DFT results

[r²SCAN+SOC] orthorhombic Pd3La3Ge (Imm2), (010) slab, slab thickness = 6.5 Å: calculated VBM–CBM gap = 0.00 eV
[MS-PBEl] monoclinic CuAuPd3 (C2/c): calculated VBM–CBM gap = 0.00 eV
[HSE] CeRuSi3 (I4mm): calculated VBM–CBM gap = 0.00 eV [measured: band gap = 0 eV (a metal, no gap)]
[HSE] orthorhombic Ag2CoSc3 (Cmmm), (010) slab, slab thickness = 6.8 Å: calculated VBM–CBM gap = 0.00 eV
[HSE] cubic AlCuGe (F-43m), (110) slab, slab thickness = 6.1 Å: calculated VBM–CBM gap = 0.00 eV
[HSE] tetragonal PdPt2Ti2 (P4/mbm), (100) slab, slab thickness = 3.6 Å: calculated VBM–CBM gap = 0.00 eV
[HSE] Au2K2Cs, film with its surfaces parallel to the (100) planes, ca. 10 Å thick, in the ordered crystal's own setting: calculated VBM–CBM gap = 0.00 eV
[GGA-PBEsol] tetragonal TiZr2HfN4 (P4mm), (110) slab, slab thickness = 11.2 Å: calculated VBM–CBM gap = 0.00 eV
[HSE] Ni2ZrMg, film with its surfaces parallel to the (010) planes, around 10 Å in thickness, indices relative to the ordered structure's axes, outermost Mg exchanged for Cd: calculated VBM–CBM gap = 0.00 eV
[r²SCAN+D3(BJ)] rhombohedral CuO2 (R-3m): calculated VBM–CBM gap = 0.00 eV
[HSEsol] Mo2Nb2Zr, film with its surfaces parallel to the (001) planes, around 9 Å in thickness, indices relative to the ordered structure's axes, outermost Mo exchanged for W: calculated VBM–CBM gap = 0.00 eV
[HSE12s] rhombohedral Cu2PdSc4Mg (R-3m), (11-20) slab, slab thickness = 4.7 Å: calculated VBM–CBM gap = 0.00 eV
[HSE] Bi2Ge2O7 (C2/m): calculated VBM–CBM gap = 3.15 eV
[HSE] monoclinic ZnCd3S3Se (Cm), (010) slab, slab thickness = 4.1 Å: calculated VBM–CBM gap = 3.41 eV
[HSE] TiCu2Al4 (R3m), (11-20) surface, 4.2 Å film: calculated VBM–CBM gap = 0.00 eV
[HSE12] monoclinic Mo7W5 (C2/m), (100) slab, slab thickness = 20.0 Å: calculated VBM–CBM gap = 0.00 eV
[r²SCAN] tetragonal Rh4MoZr5 (P4/mmm), (110) slab, slab thickness = 9.3 Å: calculated VBM–CBM gap = 0.00 eV
[sX-LDA] orthorhombic CuAgS (Pnma), (100) slab, slab thickness = 7.9 Å: calculated VBM–CBM gap = 0.75 eV [measured: bulk CuAgS (room-temperature orthorhombic (beta), Cmc21): band gap = 0.9 eV (optical diffuse reflectance)]
[HISS] orthorhombic W2Si (Fddd), (010) slab, slab thickness = 4.2 Å: calculated VBM–CBM gap = 0.00 eV
[QSGW] ZnTa2N4 (Fd-3m): calculated VBM–CBM gap = 1.13 eV
[r²SCAN] triclinic Pt2Te2Se3S5 (P1): calculated VBM–CBM gap = 0.28 eV
[PBEsol+U] tetragonal AgCuBeCl4 (I-4): calculated VBM–CBM gap = 2.99 eV
[MS1] scheelite NbLuO4 (I4_1/a), (001) slab, slab thickness = 5.4 Å: calculated VBM–CBM gap = 4.65 eV
[GGA-PBEsol] La5Ag3 (P4/mmm), (110) surface, 5.3 Å film: calculated VBM–CBM gap = 0.00 eV
[evGW0@PBEsol] Ga3Al3Sb2PAs3 (Cm): calculated VBM–CBM gap = 1.35 eV
[HSE12s] hexagonal Ga3RhSc2 (P6_3/mmc), (10-10) slab, slab thickness = 4.5 Å: calculated VBM–CBM gap = 0.00 eV
[HSE12s] monoclinic IrCaO4 (P2_1/c), (010) slab, slab thickness = 5.1 Å: calculated VBM–CBM gap = 1.70 eV
[HISS] MoMn2B4 (Immm): calculated VBM–CBM gap = 0.00 eV
[B3PW91] tetragonal MnK2F5 (P4/mmm) (remark: not the ground state): calculated VBM–CBM gap = 3.01 eV
[r²SCAN] MnCo4 (I4/m), (101) surface, 8.7 Å film: calculated VBM–CBM gap = 0.00 eV
[HSE] Ti5Ru6As, (001) film, about 13 Å thick (on the ordered crystal's own axes), with Hf for the outermost Ti: calculated VBM–CBM gap = 0.00 eV
[HSE] trigonal ZnCdMg2Se4 (P3m1), (11-20) slab, slab thickness = 4.2 Å: calculated VBM–CBM gap = 3.66 eV